Calculated properties

Crystal; Space group; Case; Method; Remark; Result; experimental value
NiAs-type CuSn; -; [0001], [11-20] shear strain component = +4.5%; hybrid DFT (HSE06); without LO-TO splitting; top zone-centre optical mode 225 cm⁻¹; -
cubic Ru2AlSi (ruthenium aluminum silicide); Fm-3m; +0.5% [110] uniaxial strain; PET-OMat-S (machine-learned potential); -; lowest zone-center optical phonon frequency (negative if imaginary) 184.1 cm⁻¹; -
CaMgSe2; P4/mmm; -; PBEsol+D3; -; hole effective mass mh* harmonically averaged over directions 0.318 m0; -
LiFeF4; Cmmm; -; LDA+U; -; largest local spin magnetic moment μ_spin 4.225 μB; -
cubic ScMn5 intermetallic; F-43m; -; PET-OMat-S (machine-learned potential); not the ground state; ΔEf -0.02 eV per atom; -
MgZnCdSe3; P1; -; DFT (PBEsol); -; "crystal density 4.780 g cm⁻³; mean nearest-neighbour distance 2.494 Å; unit cell dimension a 7.183 Å; cell length b 7.195 Å; unit-cell parameter c 7.210 Å; avg. NN distance at the Se site (4 neighbors) 2.549 Å"; -
tetragonal Co3GaAl2 intermetallic; P4/mmm; -; DFT (PBEsol); -; ΔEf -0.53 eV per atom; -
cubic PdSn2 intermetallic; Fm-3m; +1.5% [001] uniaxial strain; DFT (PBEsol); -; "N(E) within ~0.2 eV of EF 0.386 states/eV per atom; average vF 9.556 10⁵ m/s; strain energy 0.749 meV/atom; stress along the uniaxial loading direction (positive for tension) 0.826 GPa"; -
orthorhombic Sn2Si2CGe3; Amm2; -4.5% strain along [001], no Poisson relaxation; SCAN; doubtful: the k-mesh, or the interpolation on it, may be too coarse; N(E) within ~0.2 eV of EF 0.124 states/eV per atom; -
SrPtCuZn; R3m; +1.6% uniaxial strain along [1-100]; PET-OMat-S (machine-learned potential); without LO-TO splitting; top zone-centre optical mode 211 cm⁻¹; -
cubic LiTaIrIn intermetallic; F-43m; -; PET-OMat-S (machine-learned potential); -; atomic volume 16.0 Å3/atom; -
orthorhombic Ga4AlN3O3; Pmm2; -; hybrid DFT (HSE06); -; me* 0.28 m0; -
orthorhombic OsN2 (osmium nitride); Pnnm; -; DFT (r2SCAN); -; lowest zone-center optical phonon frequency (negative if imaginary) 170.8 cm⁻¹; -
tetragonal CdAs2 (cadmium arsenide); I4122; under biaxial strain of -4.5% in the (110) plane; DFT-LDA; -; atomic volume 22.7 Å3/atom; -
orthorhombic La2Ba2AsP; Imma; -; DFT (r2SCAN); -; ΔEf -1.03 eV per atom; -
cubic Ra2NaO6Br; Fm-3m; -; DFT (r2SCAN); -; atomic volume 14.6 Å3/atom; -
Rh3Zn2Sb; P-3m1; +3% uniaxial strain along [11-20]; hybrid DFT (HSE06); -; atomic volume 14.6 Å3/atom; -
tetragonal ordered Zr0.5Ti1.5Ta; P4/mmm; -; DFT (r2SCAN); -; "N(E) within ~0.2 eV of EF 1.545 states/eV per atom; intraband plasma frequency ωp (isotropic average) 4.444 eV; intraband plasma frequency ωp (E ∥ ab) 4.693 eV; c-axis Drude plasma frequency 3.898 eV; ρ × λ (directional average) 7.886 10⁻¹⁶ Ω m²; ab-plane ρ × λ 6.968 10⁻¹⁶ Ω m²"; -
monoclinic ScTaIr2 intermetallic; Pm; -; DFT (r2SCAN); -; "crystal density 15.42 g cm⁻³; mean nearest-neighbour distance 2.685 Å; unit cell dimension a 2.968 Å; cell length b 4.585 Å; unit-cell parameter c 4.847 Å; conventional unit-cell parameter β 94.85 deg"; -
tetragonal IrAu3 intermetallic; I4/mmm; -; PET-MAD-S 1.6 (machine-learned potential); without LO-TO splitting; top zone-centre optical mode 166 cm⁻¹; -
triclinic SeS; P1; -; r²SCAN+D3(BJ); "doubtful: it relaxed to a cell whose proportions differ from the given one's by over 8%; without LO-TO splitting"; top zone-centre optical mode 440 cm⁻¹; -
monoclinic Cd2Si2P3As; C2; -; DFT-LDA; -; me* 0.33 m0; -
WCuAl4; P4/mmm; -; MACE-MPA-0 (machine-learned potential); -; "elastic stiffness coefficient c11 77.79 GPa; elastic stiffness coefficient c12 131.8 GPa; elastic stiffness coefficient c13 87.33 GPa; elastic stiffness coefficient c33 142.4 GPa; elastic stiffness coefficient c44 65.37 GPa"; -
monoclinic HfO2; -; [100], [010] shear strain component = +3%; DFT (r2SCAN); -; "lowest zone-center optical phonon frequency (negative if imaginary) 109.0 cm⁻¹; average electronic part of the relative permittivity 4.542; n_avg (long-wavelength limit, mean over directions) 2.131"; "HfO2 (monoclinic, P21/c): refractive index 2.01 (film, at 550 nm, spectroscopic ellipsometry); unstrained HfO2 (phase not stated): electronic permittivity 4 (from refractive index squared)"